DFT results

PET-OMAD-S (machine-learned potential) predicts that BeCuAlSe3 (space group Cm) has a volume of 19.7 Å³ per atom.
DFT (LDA) predicts that BaSrCa2P2O (space group I4mm) has a volume of 23.2 Å³ per atom.
HISS+SOC predicts that MgZrPdAg (space group F-43m) has a volume of 18.2 Å³ per atom.
DFT (r2SCAN) gives Ta2V3Al (space group R-3m) a volume of 15.1 Å³ per atom.
WC predicts that HfCuP (space group P-6m2) has a volume of 14.5 Å³ per atom.
r²SCAN+D3(BJ) predicts that La3CuSiSe7 (space group P6_3) has a volume of 25.2 Å³ per atom.
DFT (r2SCAN) predicts that MgSeS (space group Cm) has a volume of 22.6 Å³ per atom.
PET-OMAD-S (machine-learned potential) gives BaCu4As2 (space group Cmmm) a volume of 17.9 Å³ per atom. As measured, BaCu4As2 (R-3m) has a volume of 18.09 Å³/atom (diffraction).
DFT-PBEsol gives SrAs2SeS3 (space group P1) (remark: doubtful: it relaxed to a cell whose proportions differ from the given one's by over 8%) a volume of 26.4 Å³ per atom.
mBEEF gives NaMgSb (space group P4/nmm) a volume of 27.0 Å³ per atom. When it is measured, the volume is 27.57 Å³/atom (diffraction).
DFT-PBEsol gives ZrNbWPd (space group Immm) (+1% uniaxial strain along [010]) a volume of 17.0 Å³ per atom.
r²SCAN+D3(BJ) predicts that SrBiAgSe3 (space group Cmcm) has a volume of 25.9 Å³ per atom.
GFN1-xTB (tight binding) gives Ti3C2N (space group Immm) a volume of 9.6 Å³ per atom.
DFT (r2SCAN) gives Mo3Ni (space group Cmmm) a volume of 14.3 Å³ per atom.
BEEF-vdW predicts that Mg2Cd2STe3 (space group Cm) (-1.2% biaxial strain in the (001) plane) has a volume of 32.5 Å³ per atom.
DFT (r2SCAN) gives KCd2InSe2S2 (space group Fmm2) a volume of 28.8 Å³ per atom.